At the EAM (force field) level, orthorhombic NiAg2W in No. 47 (remark: without LO-TO splitting) shows a top zone-centre optical mode of 205 cm⁻¹.
At the DFT (r2SCAN) level, Cu2InGaTe4 in I-42m (+1% biaxial strain in the (001) plane) shows a cell parameter a of 6.202 Å, a c lattice constant of 12.07 Å, a mass density of 5.878 g cm⁻³, an average nearest-neighbor distance of 2.625 Å, a min. Te–1NN distance of 2.585 Å and a longest Te bond length in the first coordination shell of 2.833 Å.
According to MEAM (force field), VNi in P21/m (-1.6% uniaxial strain along [010]) has a softest optical mode frequency at q = 0 (negative if unstable) of 166.8 cm⁻¹.
According to DFT (r2SCAN), orthorhombic Sn4SrSe5 in No. 71 has a V/N of 28.2 Å³/atom.
According to r2SCAN+rVV10, TaMoSe2Te2 in P3m1 (-1.6% biaxial strain in the (0001) plane) has a lattice strain Δd/d_0 of the (0001) planes of 0.567 %.
According to HSE12+SOC, WNi2Al in P4/mmm has an average DOS within approximately ±0.2 eV of the Fermi level of 0.589 states/eV per atom and a mean carrier speed at the Fermi energy of 5.097 10⁵ m/s.
According to DFT (PBEsol), chalcopyrite magnesium silicon arsenide has a softest optical mode frequency at q = 0 (negative if unstable) of 71.01 cm⁻¹, an orientation-averaged phonon thermal conductivity at 300 K of 11.68 W m⁻¹ K⁻¹, a basal-plane (⊥ c) lattice thermal conductivity at T = 300 K of 11.94 W m⁻¹ K⁻¹, a c-axis lattice thermal conductivity at 300 K of 11.17 W m⁻¹ K⁻¹ and an average lattice thermal conductivity of the isotopically pure crystal at 300 K of 11.80 W m⁻¹ K⁻¹.
According to r2SCAN+rVV10, 1T-stannic selenide in No. 164 (+3% [11-20] uniaxial strain) has a V/N of 26.6 Å³/atom. As measured, unstrained SnSe2 (P-3m1) has a volume of 25.64 Å³/atom (diffraction).
At the MACE-MPA-0 (machine-learned potential) level, rhombohedral ordered Mg0.4Cd0.6S0.8Se0.2 in No. 160 (+1.5% equibiaxial strain in (10-10), other strain components zero) shows a strain-induced change in total energy of 3.986 meV per atom and an average in-plane stress (tensile positive) of 1.602 GPa.
According to hybrid DFT (HSE06), tetragonal PbSn4GeSi2 in No. 82 has a V/N of 29.9 Å³/atom.
At the DFT (PBEsol) level, rhombohedral TiScP2 in No. 166 (pressure: 10 GPa) shows an average DOS within approximately ±0.2 eV of the Fermi level of 0.457 states/eV per atom and a mean carrier speed at the Fermi energy of 4.811 10⁵ m/s.
At the BEEF-vdW level, monoclinic Mo2WSTe3Se2 in No. 8 (+3% equibiaxial strain in (001), other strain components zero) shows a strain-induced change in total energy of 20.72 meV per atom and an average in-plane stress (tensile positive) of 4.327 GPa.
At the DFT-LDA level, orthorhombic SnGe2C in No. 25 shows an average DOS within approximately ±0.4 eV of the Fermi level of 0.237 states/eV per atom.
At the hybrid DFT (HSE06) level, rhombohedral Ti3C2 in No. 167 (constrained to the Mo3C2 lattice) shows a theoretical band gap of 0.00 eV.
At the DFT (r2SCAN) level, tetragonal lithium indate (LiInO2) in No. 122 shows a softest optical mode frequency at q = 0 (negative if unstable) of 121.5 cm⁻¹, an average ε_∞ of 3.708, a n_avg (long-wavelength limit, mean over directions) of 1.926 and a birefringence (n_e − n_o) of 0.043.
At the DFT (PBEsol) level, rhombohedral ordered CdS0.4Se0.6 in No. 166 shows a formation energy per atom of -0.50 eV per atom.
According to PET-OMAD-S (machine-learned potential), Mg3ZnSTe3 in R3m has a bulk modulus K of 42 GPa.
At the DFT (r2SCAN) level, rhombohedral ordered Sn2.5Si1.5Pb in No. 160 shows a V/N of 31.0 Å³/atom.
At the DFT (PBEsol) level, cubic GaPtZrLi in No. 216 (biaxially strained by +3% in the (001) plane) shows a softest optical mode frequency at q = 0 (negative if unstable) of 144.7 cm⁻¹.
At the HSEsol level, monoclinic Al3InZn in No. 8 shows a V/N of 19.1 Å³/atom.
At the DFT (PBEsol) level, orthorhombic In2AlBaGe in No. 44 shows a resistivity ρ at 300 K of 35.2 μΩ-cm.
According to HISS+SOC, orthorhombic Nb2TiC2 in No. 71 has a theoretical band gap of 0.00 eV.
At the DFT (r2SCAN) level, β-platinic oxide (remark: without LO-TO splitting) shows a top zone-centre optical mode of 709 cm⁻¹. Experiment gives PtO2 (α, P-3m1) a highest zone-centre phonon of 560 cm⁻¹ (Eg, highest of Raman-active modes only, Raman scattering).
At the BLYP level, tetragonal CuRu in No. 99 shows an average DOS within approximately ±0.2 eV of the Fermi level of 1.086 states/eV per atom.
According to DFT (PBEsol), Mn3CoRu5Bi3 in Imm2 has a net magnetization of 1.09 μ_B/atom.
At the sX-LDA level, tetragonal HgRb2Se2 in No. 139 shows a theoretical E_g (direct) of 2.111 eV.
At the DD-r2SCANH level, BeMgCd2Te4 in P-42m (-0.8% biaxial strain in the (001) plane) shows a theoretical band gap of 2.74 eV.
At the hybrid DFT (HSE06) level, monoclinic sodium lanthanum titanate (NaLaTi2O6) in No. 12 shows a theoretical E_g (direct) of 5.324 eV and a harmonic mean of the directional hole effective masses of 2.165 m_e.
At the DFT (r2SCAN) level, orthorhombic ordered Ta1.5Nb2.5Pt in No. 38 shows a softest optical mode frequency at q = 0 (negative if unstable) of 51.29 cm⁻¹.
According to rVV10, monoclinic Sn2ZrS2Se4 in No. 12 has a softest optical mode frequency at q = 0 (negative if unstable) of 23.30 cm⁻¹.
At the DFT (PBEsol) level, monoclinic CoFeBa4O6 in No. 12 shows a V/N of 16.2 Å³/atom.
According to SCAN, L12 Pt3Mn in No. 221 (biaxially strained by +2% in the (111) plane) has an average DOS within approximately ±0.2 eV of the Fermi level of 0.648 states/eV per atom, a mean carrier speed at the Fermi energy of 4.847 10⁵ m/s, a DOS spin polarization near E_F of 28.21 %, a highest spin moment of any atom of 4.045 Bohr magnetons, a strain-induced change in total energy of 14.90 meV per atom and an average in-plane stress (tensile positive) of 8.030 GPa. Experiment gives unstrained Pt3Mn (Pm-3m) an ordered moment of 3.6 μB (for Mn).